Sc3CuGa5 (P-62m) by r²SCAN+D3(BJ) → formation energy -0.7 eV/atom
Zr3S4Te2 (P3m1), -3% biaxial strain in the (0001) plane by HSE06+D3(BJ) → density of states within about 0.2 eV of the Fermi level 0.215 states/eV per atom, energy relative to the unstrained cell 19.59 meV/atom, mean in-plane stress, positive in tension -4.330 GPa
ZrSi2CGe2 (Imm2, #44) by PET-OMat-S (machine-learned potential) → lowest optical phonon at the zone centre (negative if imaginary) 63.96 cm⁻¹
Pt3CaP (I4mm, #107) by GGA-PBEsol → elastic constant C33 288.1 GPa, elastic constant C44 60.09 GPa, Drude plasma energy (mean over directions) 3.808 eV, Drude plasma energy (in the basal plane) 3.371 eV, Drude plasma energy (along c) 4.559 eV, resistivity times mean free path, ρλ (mean over directions) 13.78 10⁻¹⁶ Ω m²
Mn3FeAl6 (Amm2) by GGA-PBEsol → formation energy -0.2 eV/atom
SrCsF3 (R3c, #161), with the lattice vectors of CsBaF3 by r2SCAN meta-GGA → mean electronic relative permittivity 2.037, long-wavelength refractive index (mean over directions) 1.427, birefringence (extraordinary less ordinary index) 0.000
Al2PbS4 (I422, #97) by HSE06 hybrid DFT (remark: without LO-TO splitting) → highest zone-center phonon 514 cm-1
Ba2LaNbO6 (R-3), -0.8% biaxial strain in the (0001) plane by HSE06 hybrid DFT → computed smallest direct gap 4.732 eV
SnGa2HgAs4 (I-42m, #121) by r2SCAN meta-GGA (remark: without LO-TO splitting) → highest zone-center phonon 244 cm-1
Ni2LaBaSb2 (P-3m1, #164) by r2SCAN meta-GGA → volume 26 Å³/atom
SrCaSeTe (R3m) by PBEsol+D3(BJ) → computed smallest direct gap 2.385 eV
dry ice (CO2), at 4 GPa by r²SCAN+D3(BJ) → volume 11 Å³/atom [observed: CO2 (Pa-3) at ambient pressure: volume 14.82 Å³/atom (150 K, diffraction)]
CoInCu2Se4 (I-42m, #121) by OFR2 → computed band gap 0.0 eV
Al8Pt3Ni (Pm-3m, #221) by GGA-PBEsol (remark: without LO-TO splitting) → highest zone-center phonon 341 cm-1
zinc-blende BeTe, uniaxially strained by -2.25% along [110] by HSE06 hybrid DFT (remark: without LO-TO splitting) → highest zone-center phonon 490 cm-1 [observed: BeTe (F-43m): highest zone-centre phonon 461 cm⁻¹ (film, Raman scattering)]
Pd2IrNb3 (P4/mmm, #123) by HSE06 hybrid DFT → formation energy -0.5 eV/atom